trigonal Sc$_2$InN$_3$ in P$\bar{3}$m1 was studied in DFT (PBEsol), where its calculated widest DOS gap near the Fermi level E$_F$ equals 0.729 eV and its calculated energy gap between occupied and unoccupied states equals 0.729 eV.

orthorhombic Na$_2$AuSb in Cmcm was studied in PET-OMat-S (machine-learned potential), where its formation enthalpy equals -0.47 eV per atom.

Within PET-OMat-S (machine-learned potential), the point defect $\mathrm{V_{F}}^{0}$ in rutile MgF$_2$ (24-atom supercell, Mg-rich conditions) is found to have a ΔE$_f$ of 1.60 eV.

Within RPBE, monoclinic Ti$_2$WNiSi$_4$ in Pm is found to have a DOS within ~0.4 eV of E$_F$ of 0.423 states/eV per atom.

The point defect $\mathrm{O_{N}}$ (site 1 of 3) in rhombohedral Zr$_6$CN$_3$ in R3 (1 of 9 replaced) was studied in DFT-LDA (remark: doubtful: it includes the strain energy of another functional's geometry), where its substitution energy equals -1.78 eV.

Within HSE06+D4, a (11$\bar{2}$0)-oriented surface of rhombohedral ordered Hg$_{0.8}$Zn$_{0.2}$S in R3m (4.2 Å thin film) is found to have an EA of 4.03 eV.

Within DFT (r2SCAN), a (010)-oriented surface of orthorhombic TiNiS$_2$ in Imm2 (16.9 Å thin film) (remark: doubtful: it includes the strain energy of another functional's geometry) is found to have a surface formation energy of 1.47 J m⁻².

A (010)-oriented surface of monoclinic ordered In$_{0.2}$Ga$_{0.8}$P in Cm (5.8 Å thin film) was studied in DFT (r2SCAN), where its EA equals 4.85 eV.

Within DFT-LDA, a (110)-oriented surface of tetragonal WAs in I4$_1$md (4.7 Å thin film) is found to have an average nearest-neighbor distance of 2.532 Å, a film thickness measured between the outermost atomic centers of 3.923 Å and a minimum nearest-neighbour distance of 2.509 Å.

Janus SnSSe in P3m1 was studied in PBE+D3(BJ), where its calculated smallest direct gap equals 1.223 eV.

A (100)-oriented surface of orthorhombic ordered Si$_{1.5}$Ge$_{0.5}$C in Imm2 (8.0 Å thin film) was studied in DFT (PBEsol), where its average nearest-neighbor distance equals 1.949 Å, its film thickness measured between the outermost atomic centers equals 7.917 Å and its minimum nearest-neighbour distance equals 1.802 Å.

Within PW91, the point defect $\mathrm{V_{Cs}}^{0}$ in tetragonal CsOs$_2$O$_6$ in I4$_1$/amd (calculated in a cell of 36 atoms) is found to have a DOS within ~0.4 eV of E$_F$ of 0.615 states/eV per atom.

Within DFT-LDA, a (100)-oriented surface of tetragonal Hf$_4$CN$_2$ in I4/mmm (8.9 Å thin film) is found to have an average nearest-neighbor distance of 2.183 Å, a film thickness measured between the outermost atomic centers of 6.816 Å and a minimum nearest-neighbour distance of 2.126 Å.

orthorhombic Bi$_4$O$_4$TeSe in Cmmm was studied in PBE+D3, where its Γ-point frequency of the computational cell's topmost phonon branch equals 450.0 cm⁻¹ and its enthalpy of mixing ΔH$_{mix}$ from the I4/mmm end members Bi$_2$O$_2$Se and Bi$_2$O$_2$Te equals 6.294 meV atom⁻¹.

Within DFT (PBEsol), orthorhombic ordered Zr$_{0.5}$Hf$_{0.25}$Ti$_{0.25}$O$_2$ in Immm is found to have a formation enthalpy of -3.42 eV per atom.

Within DFT (PBE), tetragonal HfZrGeTiO$_8$ in I$\bar{4}$ is found to have a calculated electronic band gap of 3.10 eV.

Within DFT (PBEsol), the (11-20) surface of GeS in R3m (11.3 Å film) is found to have an EA of 4.10 eV. As measured, GeS (Pnma) has an electron affinity of 4.11 eV (photoemission ionisation energy minus band gap).

Within revTPSS, fcc Co is found to have a DOS within ~0.4 eV of E$_F$ of 1.022 states/eV per atom, a DOS spin polarization near E$_F$ of -70.92 % and a maximum atom-resolved spin moment of 1.668 Bohr magnetons. Experiment gives Co (cubic close-packed (fcc), nanocrystalline, Fm-3m) an ordered moment of 1.8 μB (film, 21.6 nm, for Co, 300 K, SQUID magnetometry).

Within DFT (r2SCAN), the (100) surface of HfZrN in Pmn21 (8.1 Å film) (remark: doubtful: it includes the strain energy of another functional's geometry) is found to have a surface formation energy of 2.47 J m⁻².

The point defect $\mathrm{C_{i}}^{0}$ in cubic Rb$_2$SbBr$_6$ in Fm$\bar{3}$m (relative to the pure elements, supercell of 36 atoms) was studied in PET-OMAD-S (machine-learned potential), where its ΔE$_f$ equals 3.41 eV.

Within DFT (PBE), N substituting for O (site 3 of 6) in MgZn2O3 in P3m1 (5.56% N) is found to have a calculated widest DOS gap near the Fermi level E$_F$ of 1.180 eV and a calculated energy gap between occupied and unoccupied states of 0.000 eV. Experiment gives MgZn2O3 (alloy, P63mc) a band gap of 3.99 eV (film, optical transmission).

A sheet of BN in P-6m2 (1 layer) was studied in r²SCAN+rVV10, where its ionisation energy equals 6.04 eV.

The point defect $\mathrm{V_{S}}^{0}$ (next to 1 Cd and 3 Mg) in trigonal ordered Mg$_{0.25}$Cd$_{0.5}$Zn$_{0.25}$S in P3m1 (calculated in a cell of 32 atoms) was studied in DFT (PBEsol), where its average outward relaxation of the first-neighbor shell around the defect equals -0.240 Å and its largest displacement of a host atom equals 0.792 Å.

A (010)-oriented surface of orthorhombic ordered Sn$_{0.25}$Si$_{0.75}$ in Fmm2 (4.8 Å slab, dangling bonds saturated with H) was studied in HSE06@PBE, where its calculated smallest direct gap equals 2.511 eV.